First-principles data

Within PET-OMAD-S (machine-learned potential), Sc2Y3AlN6 (scandium yttrium aluminum nitride) (space group Cmmm) is found to have a lowest optical phonon at the zone centre (negative if imaginary) of -272.1 cm⁻¹.
Within DFT-PBEsol, NaMgVO4 (sodium magnesium vanadium oxide) (space group Cmcm) is found to have a lowest optical phonon at the zone centre (negative if imaginary) of 72.23 cm⁻¹, a mean electronic relative permittivity of 3.424, a mean lattice thermal conductivity at 300 K of 3.179 W/(m K), a mean lattice thermal conductivity at 300 K with a single isotope of each element of 3.186 W/(m K) and a long-wavelength refractive index (mean over directions) of 1.850.
Within PET-OMat-S (machine-learned potential), Na2SnCd2Te4 (sodium tin cadmium telluride) (space group C2/m) is found to have a lowest optical phonon at the zone centre (negative if imaginary) of -30.35 cm⁻¹.
CdHgZn5S7 (cadmium mercury zinc sulfide) (space group R3m) was studied in DFT (r2SCAN), where its lowest optical phonon at the zone centre (negative if imaginary) equals 22.05 cm⁻¹, its mean electronic relative permittivity equals 5.878 and its long-wavelength refractive index (mean over directions) equals 2.425.
Within PET-OMat-S (machine-learned potential), the Sc-Rh-Ni compound ScRh2Ni (space group P4/mmm) is found to have a lowest optical phonon at the zone centre (negative if imaginary) of 141.9 cm⁻¹.
Within HSE06+D3, YPSe4 (space group P-1) (at 1 GPa) is found to have a lowest optical phonon at the zone centre (negative if imaginary) of 56.33 cm⁻¹.
Within MACE-MPA-0 (machine-learned potential), Cu2GeSSe2 (space group Cmc2_1) (under biaxial strain of -1.2% in the (010) plane) is found to have a lowest optical phonon at the zone centre (negative if imaginary) of 46.24 cm⁻¹.
Within DFT-PBEsol, LiHS (space group Ama2) is found to have a lowest optical phonon at the zone centre (negative if imaginary) of 124.8 cm⁻¹, a mean electronic relative permittivity of 3.283 and a long-wavelength refractive index (mean over directions) of 1.812.
V3W5 (space group Im-3m) (-1.5% biaxial strain in the (110) plane) was studied in DFT (r2SCAN), where its lowest optical phonon at the zone centre (negative if imaginary) equals 150.6 cm⁻¹.
In the lab, unstrained MgMoO4 (C2/m) shows a refractive index of 1.83 (powder, at 589 nm, middle principal value, grain immersion in white light). wolframite-type MgMoO4 (under biaxial strain of -3.6% in the (001) plane) was studied in DFT-PBEsol, where its lowest optical phonon at the zone centre (negative if imaginary) equals 108.7 cm⁻¹, its mean electronic relative permittivity equals 5.072 and its long-wavelength refractive index (mean over directions) equals 2.252.
KCoO2 (potassium cobalt oxide) (space group P4/nmm) ((001) plane strained biaxially by +2%, remaining dimensions unchanged) was studied in DFT-PBEsol (remark: not the ground state), where its lowest optical phonon at the zone centre (negative if imaginary) equals 94.66 cm⁻¹.
the Ba-Ag-Sn compound BaAgSn3 (space group I4mm) was studied in hybrid DFT (HSE06), where its lowest optical phonon at the zone centre (negative if imaginary) equals 53.67 cm⁻¹.
Within DFT-PBEsol, Ga2AlP2As (space group Imm2) (under biaxial strain of +3% in the (010) plane) is found to have a lowest optical phonon at the zone centre (negative if imaginary) of 95.91 cm⁻¹.
WMo5C6 (space group P-6m2) was studied in DFT-PBEsol, where its lowest optical phonon at the zone centre (negative if imaginary) equals 97.43 cm⁻¹, its resistivity from phonons at 300 K (in the basal plane) equals 7.584 μΩ cm, its resistivity from phonons at 300 K (along c) equals 10.73 μΩ cm, its electron-phonon coupling constant λ equals 0.168 and its electrons' mean free path at 300 K equals 22.95 nm.
L12-ordered Fe3Pt (under biaxial strain of -1.5% in the (111) plane) was studied in DFT (r2SCAN), where its lowest optical phonon at the zone centre (negative if imaginary) equals 120.5 cm⁻¹.
CsNaNb2O6 (cesium sodium niobium oxide) (space group Pm) was studied in DFT (r2SCAN) (remark: doubtful: two programs disagree under PBEsol), where its lowest optical phonon at the zone centre (negative if imaginary) equals 81.63 cm⁻¹.